Computed values

Task: estimate the PBE result for ZrTa5C6(1 0 0) surface [C2/m, #12] (14.4 Å film).
Answer: work function φ 4.08 eV

Task: estimate the PBE+D3(BJ) result for Cs4NaLiGa2Cl12 [R3m, #160] (remark: doubtful: it includes the strain energy of another functional's geometry).
Answer: enthalpy of formation -1.80 eV/atom

Task: estimate the PBEsol result for rock-salt lead selenide(1 1 0) surface [Fm-3m, #225] (19.8 Å film) (remark: doubtful: it includes the strain energy of another functional's geometry).
Answer: specific surface energy 0.50 J m⁻²

Task: estimate the HSE06@PBE result for CsLuS2(11-20) surface [R-3m, #166] (5.9 Å film).
Answer: calculated Eg^dir 2.887 eV

Task: estimate the PBEsol result for the point defect Co_Rh in YRh2Si2 [I4/mmm, #139] (1 in 10).
Answer: substitutional energy 0.81 eV

Q: What does r2SCAN give for Ag10SbPS8 [Cm, #8]?
A: The density ρ is 5.939 g/cc, the average nearest-neighbor distance ⟨dNN⟩ is 2.425 angstrom, the a-axis lattice constant is 12.21 angstrom, the length of lattice vector b is 7.663 angstrom, the unit cell dimension c is 8.897 angstrom and the lattice angle β of the conventional cell is 90.81 °.

Task: estimate the r2SCAN result for CuPt-ordered Ga0.5In0.5As(11-20) surface [R3m, #160] (6.2 Å film).
Answer: specific surface energy 0.63 J m⁻²

Task: estimate the PBE result for ordered Hf0.5Zr0.5C(1 1 0) surface [P4/mmm, #123] (7.0 Å film).
Answer: work function φ 3.86 eV

Q: What does SevenNet-0+D3(BJ) (machine-learned potential) give for O substituting for N in zinc-blende GaN [F-43m] (1 in 16)?
A: The substitutional energy is -1.46 eV.

Q: What does PBEsol give for the (001) surface of alpha-NaVO3 [C2/c] (5.5 Å film)?
A: The specific surface energy is 0.36 J m⁻².

Q: What does LDA give for Sc3CoC4 [Immm, #71]?
A: The a-axis lattice constant is 3.377 angstrom, the length of lattice vector b is 4.261 angstrom, the unit cell dimension c is 11.74 angstrom, the density ρ is 4.754 g/cc, the average nearest-neighbor distance ⟨dNN⟩ is 1.847 angstrom and the min. internuclear distance is 1.442 angstrom.
When it is measured, a = 3.395, b = 4.375, c = 11.997 Å (high-temperature orthorhombic, single crystal, 300 K, single-crystal X-ray diffraction, on the paper's own axes).

Q: What does PW91 give for the neutral point defect V_Se (site 4 of 4) in MoSSe [P3m1, #156] (36-atom cell)?
A: The calculated energy of the lowest unoccupied state relative to the highest occupied state is 0.192 eV.